DFT results

* NaCaNi4In4 in P-1: DFT-PBEsol longitudinal wave velocity of the polycrystalline aggregate 3.949 km s⁻¹, transverse sound velocity vt of the polycrystalline aggregate 1.976 km s⁻¹, elastic Debye temperature θD 245.2 K
* (110)-oriented Ca5PdAg4 surface in P4/mmm, d_slab = 7.6 Å: DFT-r2SCAN average nearest-neighbor distance ⟨dNN⟩ 3.058 angstrom, geometric slab thickness excluding atomic radii 5.223 angstrom, minimum atomic pair distance r_min 2.867 angstrom
* Ti4Ir3 in P6_3/m: DFT-HSE06 average DOS within approximately ±0.4 eV of the Fermi level 0.443 states/eV per atom
* NbPt in P4/mmm, neutral H interstitial defect (H_{i}), periodic cell with 32 atoms: DFT-r2SCAN displacement d_max of the most displaced host atom 0.047 angstrom
* (100)-oriented Sc5S2 surface in C2/c, d_slab = 14.5 Å: HISS computed band-gap energy 0.00 eV
* PbCl2 in Fm-3m, neutral Cl interstitial (Cl_{i}), lead-rich, 24 atoms/cell: DFT (LDA) (remark: doubtful: the cell, or its vacuum, may be too small for this result) E_form 2.39 eV
* FePd5, film, in (010) orientation,, ≈11 Å thick, Pd → Pt substitution at the outermost Pd sites: DFT-r2SCAN computed band-gap energy 0.00 eV
* La6Ag5Al, film, in (010) orientation,, approx. thickness: 8 Å, orientation: {110} (parent cubic basis), substitution: Au for outermost Ag: DFT-HSE06 work function 2.94 eV
* CdI2, Te substituting for I in a sheet, 1 in 24: DFT-PBEsol total magnetization of the cell 1 μB, highest spin magnetic moment among all atomic sites 0.313 μB
* Fr2Sb3 in Fmmm: DFT-r2SCAN atomic volume 52.2 A^3/atom
* (010)-oriented Cd3HgS4 surface in Pmn2_1, d_slab = 14.3 Å: Stillinger-Weber (force field) surface formation energy 0.69 J m-2
* Sr3V2O8 in R-3m, Ca substituting for Sr (6-fold site), 1 in 12: DFT-HSE06 computed largest gap near EF 5.271 eV, computed ε(lowest unoccupied) − ε(highest occupied) 5.271 eV; vs experiment: undoped Sr3V2O8 (R-3m): band gap = 3.45 eV (powder, 295 K, UV-visible diffuse reflectance)